DFT results

1. Cs2K2BeSb2 (R-3m): r²SCAN average volume per atom 46 Å^3/atom
2. ZnCdTe2 (Pmc2_1): r²SCAN average volume per atom 32 Å^3/atom
3. SrCaRh4Sn4 (Cmmm): HSE12s average volume per atom 22 Å^3/atom
4. In4AlP4As (Imm2): GFN1-xTB (tight binding) average volume per atom 26 Å^3/atom
5. cubic perovskite strontium ferrate(IV) (Pm-3m), +1.5% strain applied along the [001] axis: PBEsol average volume per atom 11 Å^3/atom
6. Al3InAsBi3 (Pmm2): HSE06 average volume per atom 31 Å^3/atom
7. MgZn2O3 (I-4m2), (001)-plane biaxial strain: +2%: LDA average volume per atom 11 Å^3/atom
8. Mg2CdZnTe4 (P-4m2), (110)-plane biaxial strain: +1%: r²SCAN average volume per atom 33 Å^3/atom
9. LaMn2Sb2 (P-3m1): PBEsol (remark: doubtful) average volume per atom 25 Å^3/atom
10. SrCa3Sn2O8 (Pm): MS0 average volume per atom 14 Å^3/atom
11. CaRhNiGe2 (I-4m2): HSE06 average volume per atom 17 Å^3/atom
12. Ti2MoAlN2 (Imm2), at a pressure of 16 GPa: LDA average volume per atom 11 Å^3/atom
13. WPd3 (I4/mmm), -1% strain applied along the [110] axis: PET-OMAD-S (machine-learned potential) average volume per atom 14 Å^3/atom
14. ScBrI2 (Cm): HSE06+D3(BJ) average volume per atom 40 Å^3/atom
15. VIr3 (P63/mmc): HSE06 average volume per atom 14 Å^3/atom [measured: VIr3 (Pm-3m): volume 13.83 Å³/atom (diffraction)]
16. Al7P2Sb5 (R3m): PET-MAD-S 1.6+D3(BJ) (machine-learned potential) average volume per atom 26 Å^3/atom